Compound, Symmetry, System, Theory, Remark, Result, experiment
BeCaPH, "P3m1, no. 156", -, PBEsol+D3(BJ), -, formation enthalpy -0.9 eV atom⁻¹, -
Al3In4P4Sb3, "R3m, no. 160", -, PBEsol+D3(BJ), -, calculated band gap 0.0 eV, -
C10H22MnN4O16P4, "P-1, no. 2", at 7.5 GPa, rev-vdW-DF2+U, -, calculated band gap 3.5 eV, -
C6H10Cl4N4Pd, "P-1, no. 2", -, r2SCAN+D3(BJ), doubtful, hole conductivity effective mass (directional harmonic mean) 5.385 m_e, -
KMoBr6, R-3m, -, HSEsol, -, magnetic moment 0.1 Bohr magnetons per atom, -
CuPd5Ti2, "I4/mmm, no. 139", -, MACE-MPA-0 (machine-learned potential), -, bulk modulus B_0 178 GPa, -
FeCo2Rh, I-4m2, -, BLYP, doubtful: it includes the strain energy of another functional's geometry, formation enthalpy 0.1 eV atom⁻¹, -
Hf5TiC2N4, C2/m, +0.5% biaxial strain in the (001) plane, r2SCAN, -, cell volume per atom 12 Å3/atom, -
NbW3Se8, Pmm2, -, r2SCAN+D3(BJ), -, formation enthalpy -0.7 eV atom⁻¹, -
B7N2P5, "I-4m2, no. 119", -, SG4, doubtful: the gap is so narrow that the bands may be inverted, CBM effective mass 0.28 m_e, -
β-Ge3N4, "P63/m, no. 176", sheared by +1.2% between the [1-100] and [11-20] axes, AM05, doubtful, hole conductivity effective mass (directional harmonic mean) 5.804 m_e, -
GaCo3Ge2, "P6/mmm, no. 191", -, LDA (VWN), -, D(E) averaged from about 0.2 eV below to about 0.2 eV above E_F 0.886 states/eV per atom; spin polarization P close to the Fermi level -22.78 %; max. atomic spin moment m_s 0.136 μ_B, -
PbFeBa2O6, "Fm-3m, no. 225", -, PBEsol, not the ground state, formation enthalpy -1.9 eV atom⁻¹, -
Mo2TiSiN2, "P4mm, no. 99", -, r2SCAN+rVV10, -, D(E) averaged from about 0.2 eV below to about 0.2 eV above E_F 0.839 states/eV per atom, -
In3AgP2Te2, "P-4m2, no. 115", -, r2SCAN, doubtful, hole conductivity effective mass (directional harmonic mean) 0.120 m_e, -
Al5IrTi2, "C2/m, no. 12", -, r2SCAN, -, θ_D from elastic constants 474.1 K, -
Ga2MgSe4, "R3m, no. 160", -, SevenNet-0 (machine-learned potential), -, cell volume per atom 24 Å3/atom, -
Cu2GeS3, "Cm, no. 8", Cm site ordering, vdW-DF-C09, doubtful: it includes the strain energy of another functional's geometry, formation enthalpy -0.4 eV atom⁻¹, Cu2GeS3 (Cc): formation enthalpy = -214 kJ/mol (by electromotive force measurements)
Al5BNP3As2, Pm, -, HSE06, -, a 6.441 Å; cell parameter along the b axis 3.662 Å; c-axis length 8.953 Å; crystallographic density D_x 3.164 g/cm³; mean distance to the closest neighbouring atom 2.120 Å; angle between the a and c axes of the conventional cell 90.19 °, -
PbIn2Cl2Br2, "C2/m, no. 12", biaxially strained by -2.4% in the (001) plane, r2SCAN+rVV10, -, hole conductivity effective mass (directional harmonic mean) 0.617 m_e; strain energy 0.877 meV/atom; direction-averaged in-plane stress σ_ip (positive for tension) -0.228 GPa, -
Pb4SnS4Te, I4mm, +0.5% uniaxial strain along [100], PBEsol, doubtful, CBM effective mass 0.17 m_e, -
rhombohedral MoLu6O12, "R-3, no. 148", -, PBEsol, -, G_H 68.75 GPa; Young's modulus (Voigt–Reuss–Hill average) 180.4 GPa; elastic constant C11 246.0 GPa; elastic constant C12 132.5 GPa; elastic constant C13 100.1 GPa, -
ZnCr, "P4/nmm, no. 129", lattice parameters set to CrAl values, MACE-MPA-0 (machine-learned potential), -, bulk modulus B_0 75 GPa, -
CuNaSe, "P63/mmc, no. 194", -, vdW-DF3-opt2, -, "elastic constant C44 14.29 GPa; Poisson's ratio (Hill) 0.277; polycrystalline P-wave velocity 3.990 km s⁻¹; speed of sound (shear waves, polycrystal) 2.217 km s⁻¹; θ_D from elastic constants 271.6 K", -
TiPo, P63/mmc, -, PBEsol, -, min. optical phonon freq. at Γ (imag. as negative) 93.73 1/cm, -
VS2, "Pa-3, no. 205", collinear uudd ordering, sX-LDA, -, calculated band gap 2.3 eV, -
Si5Ge6C, "Pm, no. 6", at 3 GPa, rev-vdW-DF2, -, D(E) averaged from about 0.4 eV below to about 0.4 eV above E_F 0.075 states/eV per atom, -
CdCu2SiTe4, "Aem2, no. 39", -, HSE06, -, formation enthalpy -0.2 eV atom⁻¹, -
K2CaHfSe4, P2/m, -, PET-MAD-S 1.6 (machine-learned potential), -, cell volume per atom 28 Å3/atom, -
AgPtLa2Mg4, "Amm2, no. 38", -, r2SCAN, -, formation enthalpy -0.5 eV atom⁻¹, -
Al3PdCo2Zr3, "P-62m, no. 189", -, r2SCAN-L, -, D(E) averaged from about 0.2 eV below to about 0.2 eV above E_F 0.550 states/eV per atom, -
Co4Ga3Ge, R-3m, -, HSE06, -, calculated band gap 0.0 eV, -